{"formula": "KCu4S3", "sg": "P4/mmm, #123", "xc": "r²SCAN", "cell volume per atom [Å³ per atom]": 17}
{"formula": "V2CP MAX phase", "sg": "P63/mmc", "xc": "r²SCAN", "cell volume per atom [Å³ per atom]": 11}
{"formula": "Cu2BeGeS4", "sg": "I-42m, #121", "xc": "r²SCAN", "cell volume per atom [Å³ per atom]": 17}
{"formula": "Y3Pt4Si4", "sg": "Immm", "xc": "r²SCAN", "cell volume per atom [Å³ per atom]": 19}
{"formula": "delta-NbNi3", "xc": "r2SCAN+rVV10", "cell volume per atom [Å³ per atom]": 12, "measured": "volume = 12.32 Å³/atom (diffraction)"}
{"formula": "AgCd2GaTe4", "sg": "I-4, #82", "xc": "r2SCAN+rVV10", "cell volume per atom [Å³ per atom]": 32}
{"formula": "Cd6FeO8", "sg": "I4/mmm, #139", "xc": "r²SCAN", "cell volume per atom [Å³ per atom]": 13}
{"formula": "BaMgP2O7", "sg": "P21/c", "xc": "r²SCAN", "cell volume per atom [Å³ per atom]": 14, "measured": "volume = 13.47 Å³/atom (diffraction)"}
{"formula": "BiNbO4", "sg": "Pbcn, #60", "xc": "r²SCAN", "cell volume per atom [Å³ per atom]": 14, "measured": "BiNbO4 (P-1): volume = 13.55 Å³/atom (diffraction)"}
{"formula": "Ca8CrGe7O24", "sg": "P-1", "xc": "r2SCANh", "cell volume per atom [Å³ per atom]": 10}
{"formula": "Zr3Te", "sg": "I-4, #82", "xc": "r2SCAN+rVV10", "cell volume per atom [Å³ per atom]": 23}
{"formula": "Zr2CoNi", "sg": "Fm-3m", "xc": "r²SCAN", "cell volume per atom [Å³ per atom]": 16}
{"formula": "FeAlO(PO4)", "sg": "P21/c, #14", "xc": "r2SCAN+U", "cell volume per atom [Å³ per atom]": 13}
{"formula": "antiperovskite La3InN", "xc": "r²SCAN", "cell volume per atom [Å³ per atom]": 27, "measured": "volume = 26.96 Å³/atom (diffraction)"}
{"formula": "Na2Zn2O3", "sg": "P43212, #96", "xc": "HSE06", "cell volume per atom [Å³ per atom]": 13, "measured": "Na2Zn2O3 (P21/c): volume = 12.91 Å³/atom (diffraction)"}
{"formula": "BaMg2O3", "sg": "Cmc21, #36", "case": "spin-restricted", "xc": "r²SCAN", "cell volume per atom [Å³ per atom]": 15}
{"formula": "AgHf14ZrO32", "sg": "P1", "xc": "PBE0", "cell volume per atom [Å³ per atom]": 12}
{"formula": "Ga4Se3", "sg": "Pnnm, #58", "xc": "r2SCAN+rVV10", "cell volume per atom [Å³ per atom]": 23}
{"formula": "Zr6ON", "sg": "R32, #155", "xc": "PBEsol", "cell volume per atom [Å³ per atom]": 18}
{"formula": "Ag2GeTeSe2", "sg": "Imm2, #44", "xc": "r2SCAN+rVV10", "cell volume per atom [Å³ per atom]": 27}
{"formula": "Lu2Mo4O15", "sg": "P-1", "xc": "r2SCAN+U", "cell volume per atom [Å³ per atom]": 14}
{"formula": "BaTi4O9", "sg": "Pmmn, #59", "xc": "r²SCAN", "cell volume per atom [Å³ per atom]": 12}
{"formula": "PtB", "sg": "R-3m, #166", "xc": "r2SCAN+D4", "cell volume per atom [Å³ per atom]": 12, "measured": "PtB (P63/mmc): volume = 9.91 Å³/atom (diffraction)"}
{"formula": "Sr7CrZr8(BO3)16", "sg": "P-1", "xc": "r2SCAN0", "cell volume per atom [Å³ per atom]": 12}